Calculated properties

We ran HSE06 hybrid DFT on MgGeTl2In2O8 [Cm] and found that its volume per atom is 14.5 Å³ per atom.
We ran DFT (PBEsol) on trigonal Sr$_{2}$CN$_{2}$F$_{2}$ [P-3m1, no. 164] and found that its volume per atom is 16.5 Å³ per atom.
We ran SevenNet-l3i5 (machine-learned potential) on cubic PrVO$_{3}$ [Pm-3m, no. 221] and found that its volume per atom is 12.2 Å³ per atom. In the lab, it shows a volume of 11.77 Å³/atom (diffraction).
We ran r2SCAN meta-GGA on trigonal RbLiZrF$_{6}$ [P312, no. 149] and found that its volume per atom is 17.0 Å³ per atom.
When orthorhombic Hf$_{3}$Ta$_{3}$Si$_{4}$ [Amm2, no. 38] is calculated with PET-OMAD-S (machine-learned potential), the volume per atom is 16.4 Å³ per atom.
We ran r2SCAN+SOC on monoclinic AuCuZn$_{4}$ [C2/m, no. 12] and found that its volume per atom is 14.0 Å³ per atom.
We ran DFT (PBEsol) on Y4SiGeS2 [Cmmm] and found that its volume per atom is 22.3 Å³ per atom.
We ran DFT (PBEsol) on B1 cerium nitride (-0.5% biaxial strain in the (111) plane) and found that its volume per atom is 15.4 Å³ per atom. When unstrained CeN (Fm-3m) is measured, the volume is 15.73 Å³/atom (diffraction).
When Ta8Ru3Cu5 [P4mm] is calculated with DFT (PBEsol), the volume per atom is 15.0 Å³ per atom.
When monoclinic LaY$_{4}$LuO$_{9}$ [Cm, no. 8] is calculated with r2SCAN meta-GGA, the volume per atom is 14.1 Å³ per atom.
We ran PET-OMat-S (machine-learned potential) on rhombohedral Cu$_{2}$Pb$_{3}$Se$_{3}$Te$_{2}$ [R-3m, no. 166] and found that its volume per atom is 25.7 Å³ per atom.
We ran r2SCAN meta-GGA on monoclinic La$_{4}$SnPbO$_{10}$ [P2/m, no. 10] (+1.5% uniaxial strain along [010]) and found that its volume per atom is 14.0 Å³ per atom.
We ran PET-OMat-S+D3(BJ) (machine-learned potential) on rhombohedral Mg$_{5}$Be$_{2}$Se$_{3}$Te$_{4}$ [R3m, no. 160] and found that its volume per atom is 26.6 Å³ per atom.
When tetragonal ordered Zn$_{0.5}$Cd$_{0.5}$Te [P-4m2, no. 115] (-3% uniaxial strain along [110]) is calculated with r2SCAN meta-GGA, the volume per atom is 31.6 Å³ per atom.
We ran GFN1-xTB (tight binding) on δ′-dititanium nitride and found that its volume per atom is 12.2 Å³ per atom. Experimentally, it has a volume of 12.58 Å³/atom (diffraction).
We ran HSE06+D3 on orthorhombic O (oxygen) [Cmme, no. 67] and found that its volume per atom is 12.7 Å³ per atom.
When monoclinic ScSbSe$_{3}$ [P2$_{1}$/m, no. 11] is calculated with HSE06+D3, the volume per atom is 26.6 Å³ per atom.
When tetragonal VCoGe$_{2}$ [P4/nmm, no. 129] (+1% biaxial strain in the (001) plane) is calculated with SevenNet-l3i5 (machine-learned potential), the volume per atom is 14.3 Å³ per atom.
We ran HSE06+D3 on monoclinic SbAlBr$_{6}$ [C2/m, no. 12] and found that its volume per atom is 37.2 Å³ per atom.
We ran DFT (PBEsol) on CdAlSbS [R3m] and found that its volume per atom is 26.8 Å³ per atom.
When Sc2Cu2Al2InSn [Cmmm] (+2.25% biaxial strain in the (100) plane) is calculated with PET-MAD-S 1.6 (machine-learned potential), the volume per atom is 18.2 Å³ per atom.
When rhombohedral Zr$_{2}$TiS$_{3}$Se$_{3}$ [R3, no. 146] (+1% uniaxial strain along [11-20]) is calculated with r2SCAN+D3(BJ), the volume per atom is 23.0 Å³ per atom.
When Mg4AgAl3 [P4/mmm] is calculated with optB86b-vdW, the volume per atom is 18.9 Å³ per atom.
When triclinic C$_{10}$H$_{8}$Cl$_{2}$CuI$_{2}$N$_{2}$ [P-1, no. 2] (+1.5% uniaxial strain along [100]) is calculated with r2SCAN+D3(BJ), the volume per atom is 13.5 Å³ per atom. Experimentally, unstrained C10H8Cl2CuI2N2 (P-1) has a volume of 13.66 Å³/atom (120 K, diffraction).